DFT results

NaCu2S2 (P-3m1, No. 164) / r2SCAN+rVV10 / calculated band gap 0.00 eV
K2LiBP2 (Immm) / DD-RSH-CAM / calculated band gap 1.89 eV
LiNiPdGe (Pnma, No. 62) / r²SCAN / calculated band gap 0.00 eV
Pt2ZrSe6 (P-31m, No. 162) / HSE06 / calculated band gap 1.31 eV
antimony(III) bromide (SbBr3) (P63/mmc, No. 194) / HSE06 / calculated band gap 2.96 eV
CsLi2Cl3 (Cmcm, No. 63) / HSE06 / calculated band gap 6.98 eV
alpha-caesium perrhenate (I41/amd, No. 141) / HSE06 / calculated band gap 5.89 eV
NaSbTe2 (Fdd2, No. 43) / DD-r2SCANH with spin-orbit coupling / calculated band gap 1.15 eV; vs expt.: NaSbTe2 (alloy, Fm-3m): band gap 0.47 eV
Ni2Po2Cl (I4/mmm) / r²SCAN / calculated band gap 0.00 eV
NaInSe2 (R-3m, No. 166) / DD-r2SCANH with spin-orbit coupling / calculated band gap 2.22 eV
RuRhSb2 (P21/m, No. 11) / r²SCAN / calculated band gap 0.00 eV
zircon-type ScAsO4 (I41/amd) / GW (G0W0@r2SCAN) / calculated band gap 6.85 eV
silver antimony disulfide (AgSbS2) (Cmc21, No. 36) / DD-r2SCANH with spin-orbit coupling / calculated band gap 1.54 eV; vs expt.: AgSbS2 (phase not stated): band gap 1.73 eV
tellurium(I) iodide (TeI) (C2/m, No. 12) / r2SCAN+rVV10 / calculated band gap 0.55 eV; vs expt.: band gap 0.78 eV (β, single crystal, thermal gap from conductivity, electrical conductivity vs temperature)
Ca3GeSe4 (R3m, No. 160) / HSE06 / calculated band gap 1.38 eV
HgCdSiSe4 (I-4, No. 82) / r2SCAN+rVV10 / calculated band gap 1.53 eV
Ba2YTiO5(OH) (Cm, No. 8) / DD-r2SCANH with spin-orbit coupling / calculated band gap 5.37 eV
Cs2Nb3TcO12 (Pmn21, No. 31) / DD-r2SCANH with spin-orbit coupling / calculated band gap 3.69 eV
chalcopyrite ZnGeP2 (I-42d) / HSE06 / calculated band gap 1.93 eV; vs expt.: band gap 2.2 eV
YHI2 (P63/mmc) / HSE06 / calculated band gap 3.65 eV
LiHgSeBr (Pmm2, No. 25) / HSE06 / calculated band gap 1.24 eV
Bi2NbO4(AsO4) (I-4, No. 82) / HSE06 / calculated band gap 4.45 eV
PbCl2-type ThS2 (Pnma) / r2SCAN+rVV10 / calculated band gap 1.31 eV
InAsO4·H2O (P-1, No. 2) / HSE06 / calculated band gap 4.39 eV
RbBaSb (P63/mmc, No. 194) / HSE06 / calculated band gap 0.87 eV
Li3Ge4Cl11 (C2, No. 5) / r2SCAN+D4 / calculated band gap 2.67 eV
CuAu-ordered copper thiogallate, no spin / HSE06 / calculated band gap 1.74 eV; vs expt.: CuGaS2 (chalcopyrite, I-42d): band gap 2.5 eV (298 K)
ordered RaSr0.5Ca0.5 (F-43m, No. 216) / GGA-PBEsol / calculated band gap 0.00 eV
BEL (La2Be2O5) (C2/c, No. 15) / HSE06 / calculated band gap 5.67 eV
K3Ba3SbP2 (P-62m, No. 189) / HSE06 / calculated band gap 1.19 eV
K2SrCl4 (I-42d, No. 122) / r2SCAN+rVV10 / calculated band gap 6.00 eV
BaSrSn (P4/nmm, No. 129) / HSE06 / calculated band gap 0.41 eV